Calculated properties

Formula & Symmetry & Case & experiment & Method & Remark & max. atomic spin moment m$_{s}$ [Bohr magnetons] \\
\hline
BaAgCrTe3 & P21/m & (001) surface, 9.5 Å film & - & DFT (PBEsol) & - & 3.239 \\
Pd$_{2}$PrSi$_{2}$ & I4/mmm & - & - & DFT (PBEsol) & not the ground state & 1.942 \\
BaScV$_{2}$O$_{8}$ & P-3m1 & - & - & HSE06 hybrid DFT & - & 0.184 \\
Cr4SnS8 & F-43m & (001) surface, 10.0 Å film & - & HSE12s & - & 3.044 \\
LaNiO6I & P312 & - & - & HSE06 hybrid DFT & - & 1.742 \\
ZnInAsTe & R3m & bismuth substitutional on tellurium (Bi$_{\mathrm{Te}}$), site fraction 1/7 & - & HLE16 & - & 0.271 \\
nickel orthosilicate spinel & - & - & Ni2SiO4 (Pnma): ordered moment = 2.08 μB (for Ni, the larger of two sites' moments, at 2 K, by neutron diffraction, on a powder) & rSCAN & - & 1.659 \\
Ca$_{2}$VO$_{3}$ & C2/m & - & - & MS-PBEl & - & 2.503 \\